First-principles data

| compound | symmetry | case | expt. | theory | result |
|---|---|---|---|---|---|
| Hg3CdS4 | P-43m | - | - | DFT-r2SCAN | volumetric mass density 6.730 g/cm³; average nearest-neighbor distance 2.557 Å; lattice constant a 5.924 Å; mean distance between the mercury site and the 4 closest atoms 2.570 Å |
| Ni₃Zn | I4/mmm | - | - | DFT-r2SCAN | volumetric mass density 9.089 g/cm³; average nearest-neighbor distance 2.485 Å; lattice constant a 3.575 Å; lattice parameter c 6.902 Å; mean distance between the zinc site and the 12 closest atoms 2.499 Å |
| MoAu₈ | I4/mmm | - | - | DFT-PBEsol | volumetric mass density 18.28 g/cm³; average nearest-neighbor distance 2.806 Å; lattice constant a 8.949 Å; lattice parameter c 3.793 Å; mean distance between the molybdenum site and the 12 closest atoms 2.848 Å |
| Ta₄VMo | Amm2 | - | - | DFT-r2SCAN | volumetric mass density 14.28 g/cm³; average nearest-neighbor distance 2.725 Å; lattice constant a 4.600 Å; lattice parameter b 3.226 Å; lattice parameter c 13.65 Å; mean distance between the vanadium site and the 8 closest atoms 2.766 Å |
| Fe₂P₂O₇ | P2₁/c | - | - | DFT-r2SCAN | volumetric mass density 3.926 g/cm³; average nearest-neighbor distance 1.610 Å; lattice constant a 4.498 Å; lattice parameter b 9.895 Å; lattice parameter c 5.473 Å; lattice angle β of the conventional cell 97.28 degrees |
| NbNiSi | P4/nmm | - | - | DFT-r2SCAN | volumetric mass density 7.386 g/cm³; average nearest-neighbor distance 2.413 Å; lattice constant a 3.551 Å; lattice parameter c 6.407 Å; shortest Ni–X distance (X any atom) 2.297 Å |
| Fe₃IrSi₄ | R3 | - | - | DFT-PBEsol | volumetric mass density 8.584 g/cm³; average nearest-neighbor distance 2.290 Å; lattice constant a 6.358 Å; lattice parameter c 7.825 Å; mean distance between the iridium site and the 13 closest atoms 2.599 Å |
| Ti₅WIr₄ | P4/mmm | - | - | DFT-PBEsol | volumetric mass density 13.38 g/cm³; average nearest-neighbor distance 2.662 Å; lattice constant a 3.134 Å; lattice parameter c 15.06 Å; mean distance between the iridium site and the 8 closest atoms 2.680 Å |
| WMo₂TiSe₈ | P3m1 | - | - | rVV10 | volumetric mass density 6.738 g/cm³; average nearest-neighbor distance 2.576 Å; lattice constant a 3.394 Å; lattice parameter c 26.07 Å; mean distance between the titanium site and the 6 closest atoms 2.568 Å |
| H₂VO₃ | C2/c | AFM stacking of FM (001) layers | H2VO3 (duttonite, C2/c): density 3.24 g/cm³ | r2SCAN+D3(BJ) | volumetric mass density 3.398 g/cm³ |
| MoNi₂Cu | I4/mmm | - | - | DFT-r2SCAN | volumetric mass density 9.642 g/cm³; average nearest-neighbor distance 2.543 Å; lattice constant a 3.693 Å; lattice parameter c 6.991 Å; mean distance between the nickel site and the 12 closest atoms 2.566 Å |
| TiNbNi₂Cu₂ | P-3m1 | - | - | DFT-r2SCAN | volumetric mass density 8.269 g/cm³; average nearest-neighbor distance 2.466 Å; lattice constant a 4.165 Å; lattice parameter c 5.149 Å; mean distance between the copper site and the 11 closest atoms 2.614 Å |
| TiTa₂NiAl₈ | Fmmm | ordered, space group Fmmm, 80% unlike pairs | - | DFT-r2SCAN | volumetric mass density 6.200 g/cm³; average nearest-neighbor distance 2.692 Å; lattice constant a 7.825 Å; lattice parameter b 7.829 Å; lattice parameter c 23.93 Å |
| RuCo₃Rh | R3m | - | - | DFT-PBEsol | volumetric mass density 10.71 g/cm³; average nearest-neighbor distance 2.483 Å; lattice constant a 2.582 Å; lattice parameter c 30.70 Å; mean distance between the rhodium site and the 12 closest atoms 2.603 Å |
| ZnNi2Br6 | P-31m | - | - | r2SCAN+rVV10 | volumetric mass density 5.107 g/cm³; average nearest-neighbor distance 2.549 Å; lattice constant a 6.359 Å; lattice parameter c 6.148 Å; mean distance between the zinc site and the 6 closest atoms 2.597 Å |
| Ba₇Bi₃N₂ | I4/mmm | - | - | DFT-r2SCAN | volumetric mass density 6.161 g/cm³; average nearest-neighbor distance 3.020 Å; lattice constant a 5.422 Å; lattice parameter c 29.64 Å; mean distance between the nitrogen site and the 5 closest atoms 2.735 Å |
| LaV₂B₂ | I4/mmm | - | - | DFT-r2SCAN | volumetric mass density 5.614 g/cm³; average nearest-neighbor distance 2.365 Å; lattice constant a 3.707 Å; lattice parameter c 11.30 Å; mean distance between the vanadium site and the 4 closest atoms 2.177 Å |
| LaO₂ | Fm-3m | - | - | DFT-r2SCAN | volumetric mass density 6.019 g/cm³; average nearest-neighbor distance 2.483 Å; lattice constant a 5.735 Å; shortest La–X distance (X any atom) 2.483 Å |
| K₂PtCl₆ | P4/mnc | - | K2PtCl6 (Fm-3m): density 3.5 g/cm³ | DFT-PBEsol | volumetric mass density 3.517 g/cm³; average nearest-neighbor distance 2.533 Å; lattice constant a 6.820 Å; lattice parameter c 9.868 Å; average distance from the Cl site to its first coordination shell 2.318 Å |
| Y₃Sb₂Bi | P-3m1 | - | - | DFT-r2SCAN | volumetric mass density 6.531 g/cm³; average nearest-neighbor distance 3.115 Å; lattice constant a 4.413 Å; lattice parameter c 21.68 Å; mean distance between the antimony site and the 6 closest atoms 3.110 Å |
| TaMoSi₂C₄ | P3m1 | - | - | DFT-r2SCAN | volumetric mass density 6.608 g/cm³; average nearest-neighbor distance 1.946 Å; lattice constant a 3.162 Å; lattice parameter c 11.06 Å; mean distance between the tantalum site and the 4 closest atoms 2.062 Å |
| Mn3Co4Ge | P4/mmm | - | - | DFT-r2SCAN | volumetric mass density 8.470 g/cm³; average nearest-neighbor distance 2.461 Å |
| Sr₂Hf₂ZrO₈ | C2/m | - | - | DFT-r2SCAN | volumetric mass density 6.312 g/cm³; average nearest-neighbor distance 2.126 Å; lattice constant a 11.87 Å; lattice parameter b 6.492 Å; lattice parameter c 5.488 Å; lattice angle β of the conventional cell 110.8 degrees |
| TaNb5W4Al2 | I4mm | - | - | DFT-r2SCAN | volumetric mass density 11.79 g/cm³; average nearest-neighbor distance 2.779 Å; lattice constant a 4.669 Å; lattice parameter c 18.55 Å; mean distance between the aluminum site and the 8 closest atoms 2.796 Å |
| PuPb | Cmmm | - | - | DFT-PBEsol | volumetric mass density 14.16 g/cm³; average nearest-neighbor distance 3.329 Å; lattice constant a 4.760 Å; lattice parameter b 4.775 Å; lattice parameter c 4.654 Å; mean distance between the lead site and the 2 closest atoms 3.329 Å |
| ZnIn₄P₄Se | R3m | - | - | DFT-r2SCAN | volumetric mass density 4.788 g/cm³; average nearest-neighbor distance 2.496 Å; lattice constant a 4.153 Å; lattice parameter c 50.68 Å; mean distance between the selenium site and the 4 closest atoms 2.568 Å |
| MgBeZn₄S₆ | Cm | - | - | DFT-HSE06 | volumetric mass density 3.490 g/cm³; average nearest-neighbor distance 2.254 Å; lattice constant a 6.566 Å; lattice parameter b 11.37 Å; lattice parameter c 6.209 Å; lattice angle β of the conventional cell 90.03 degrees |
| RuCo6Ni | P4/mmm | - | - | DFT-r2SCAN | volumetric mass density 9.403 g/cm³; average nearest-neighbor distance 2.479 Å; lattice constant a 3.583 Å; lattice parameter c 7.062 Å; mean distance between the cobalt site and the 12 closest atoms 2.522 Å |
| Sn5S2Te3 | R-3m | - | - | DFT-r2SCAN | volumetric mass density 5.966 g/cm³; average nearest-neighbor distance 3.032 Å; lattice constant a 4.355 Å; lattice parameter c 52.90 Å; mean distance between the tin site and the 6 closest atoms 3.075 Å |
| beta-PtO2 | Pnnm | - | a = 4.484, b = 4.539, c = 3.136 Å (experimental value quoted from Range et al. 1987, on the paper's own axes); PtO2 (P-3m1): density 10.2 g/cm³ | DFT-PBEsol | volumetric mass density 11.80 g/cm³; average nearest-neighbor distance 2.004 Å; lattice constant a 4.462 Å; lattice parameter b 4.547 Å; lattice parameter c 3.150 Å; mean distance between the platinum site and the 6 closest atoms 2.010 Å |
| Cr3Si-type Mo₃Si | - | (001) in-plane biaxial strain of +1.5% | unstrained Mo3Si (cubic, Pm-3n): density 8.94 g/cm³ | DFT-r2SCAN | volumetric mass density 8.784 g/cm³; average nearest-neighbor distance 2.525 Å; smallest first-neighbour distance of silicon 2.722 Å; first-shell Si bond distance (max.) 2.776 Å; out-of-plane strain ε⊥ for the (001) orientation -0.848 % |
| Y₂PdAu₃Ga₄ | P-4m2 | - | - | DFT-r2SCAN | volumetric mass density 9.976 g/cm³; average nearest-neighbor distance 2.663 Å; lattice constant a 4.218 Å; lattice parameter c 10.79 Å; average distance from the Au site to its first coordination shell 2.561 Å |